{"formula": "SiSb2O7", "sg": "P63/m", "xc": "PBE", "static dielectric constant": 10.5}
{"formula": "L10 PdNi", "case": "[100]–[001] shear strain: +3.6%", "xc": "PBE", "density of states within about 0.2 eV of the Fermi level [states/eV per atom]": 1.667, "mean Fermi velocity [10⁵ m/s]": 2.710, "spin polarisation near the Fermi level [%]": -76.78, "largest spin moment on one atom [μB]": 0.773, "energy relative to the unstrained cell [meV/atom]": 5.691, "shear stress [GPa]": 3.775}
{"formula": "InB₆P₂Sb₅", "sg": "R3m, no. 160", "xc": "MACE-MPA-0 (machine-learned potential)", "remark": "without LO-TO splitting", "highest zone-center phonon frequency [cm⁻¹]": 572}
{"formula": "CoFe", "sg": "P-6m2", "experiment": "CoFe (Pm-3m): volume 11.66 Å³/atom (diffraction)", "xc": "EAM (force field)", "volume [Å³ per atom]": 11.3}
{"formula": "Ga₂AlN₃ (gallium aluminum nitride)", "sg": "P6₃mc, no. 186", "xc": "optB88-vdW", "volume [Å³ per atom]": 11.5}
{"formula": "indium monosulfide", "case": "2D sheet, uniaxially strained by +3% along a shortest lattice vector", "xc": "LDA", "theoretical band gap [eV]": 1.58}
{"formula": "A-site-ordered perovskite calcium copper ruthenate", "xc": "PBE", "formation energy [eV per atom]": -1.06}
{"formula": "hexagonal gadolinium oxide", "case": "[112̄0] axis strained uniaxially by -1%", "xc": "rigid-ion Morse (force field)", "energy relative to the unstrained cell [meV/atom]": -0.725, "uniaxial stress, positive in tension [GPa]": 1.665}
{"formula": "Pb3Hf2O7", "sg": "I4/mmm", "xc": "PBE", "hole mass (harmonic mean over directions) [m_e]": 0.549}
{"formula": "Rh-Ni-Cu compound RhNiCu", "sg": "I4mm, no. 107", "case": "+1% (001) biaxial strain", "xc": "PBE", "remark": "doubtful", "strain normal to the (001) plane [%]": -1.611}
{"formula": "YGaAl₂N₄ (yttrium gallium aluminum nitride)", "sg": "C2/m, no. 12", "case": "[100] axis strained uniaxially by -0.5%", "xc": "LAK", "remark": "doubtful: it relaxed to a cell whose proportions differ from the given one's by over 8%", "hole mass (harmonic mean over directions) [m_e]": 0.491, "energy relative to the unstrained cell [meV/atom]": 0.339, "uniaxial stress, positive in tension [GPa]": -1.821}
{"formula": "Cd₃Se₂Te", "sg": "Cmc2₁, no. 36", "case": "[100] axis strained uniaxially by -1.2%", "xc": "PBEsol", "lattice constant a [Å]": 13.03, "lattice constant b [Å]": 7.648, "lattice constant c [Å]": 7.203, "density [g/cm³]": 5.764, "mean distance to the nearest neighbour [Å]": 2.660, "shortest distance from Te to its first shell of neighbours [Å]": 2.796}
{"formula": "SnSiO₄", "sg": "Cmmm, no. 65", "case": "+0.8% (100) biaxial strain", "xc": "HSE06@PBE", "theoretical band gap [eV]": 3.52}
{"formula": "ZrMo₃N₄ (zirconium molybdenum nitride)", "sg": "P3̄m1, no. 164", "case": "[11̄00]–[0001] shear strain: +2.25%", "xc": "r2SCAN", "density of states within about 0.2 eV of the Fermi level [states/eV per atom]": 0.374, "energy relative to the unstrained cell [meV/atom]": 4.186, "shear stress [GPa]": 5.658}
{"formula": "VSi", "sg": "Cmmm", "xc": "PBEsol", "density of states within about 0.2 eV of the Fermi level [states/eV per atom]": 0.725}
{"formula": "Ga₃AlO₆ (gallium aluminum oxide)", "sg": "R3, no. 146", "case": "+2% (0001) biaxial strain, out-of-plane dimension fixed", "experiment": "Al0.5Ga1.5O3 (alloy, monoclinic beta, C2/m): band gap 5.15 eV (film, XPS energy loss onset)", "xc": "HSE06@PBE", "theoretical smallest direct gap [eV]": 4.249}
{"formula": "Ta2Zr3C5", "sg": "P-6m2", "xc": "SevenNet-l3i5 (machine-learned potential)", "bulk modulus [GPa]": 243}
{"formula": "Mn₃Cd₃O₈ (manganese cadmium oxide)", "sg": "C2/m, no. 12", "case": "[010] axis strained uniaxially by +0.75%", "xc": "PBEsol", "net magnetic moment [μB per atom]": 0.74}
{"formula": "tetragonal tin monoxide", "case": "+2.4% (001) biaxial strain, out-of-plane dimension fixed", "xc": "r2SCAN+D3(BJ)", "energy relative to the unstrained cell [meV/atom]": 10.90, "mean in-plane stress, positive in tension [GPa]": 4.364}
{"formula": "Sn₂Si₅Ge", "sg": "P3m1, no. 156", "case": "[112̄0] axis strained uniaxially by +1%", "xc": "revTPSS", "density of states within about 0.2 eV of the Fermi level [states/eV per atom]": 0.066}
{"formula": "Sb₂TeSe", "sg": "P3m1, no. 156", "case": "keeping the Bi₂TeSe lattice", "xc": "PBE+D3(BJ)", "bulk modulus [GPa]": 21}
{"formula": "Fe-Co-Pd compound FeCo₂Pd", "sg": "Pmmm, no. 47", "xc": "PBE", "density of states within about 0.2 eV of the Fermi level [states/eV per atom]": 0.953, "mean Fermi velocity [10⁵ m/s]": 2.937, "spin polarisation near the Fermi level [%]": -68.07, "largest spin moment on one atom [μB]": 2.617}
{"formula": "Pb₂CoN₂ (lead cobalt nitride)", "sg": "I4/mmm, no. 139", "xc": "PBEsol", "remark": "not the ground state", "density of states within about 0.2 eV of the Fermi level [states/eV per atom]": 0.712, "spin polarisation near the Fermi level [%]": -37.43, "largest spin moment on one atom [μB]": 1.686}
{"formula": "InBNSb", "sg": "P3m1, no. 156", "xc": "PBEsol", "lowest optical phonon at the zone centre (negative if imaginary) [cm⁻¹]": 63.72}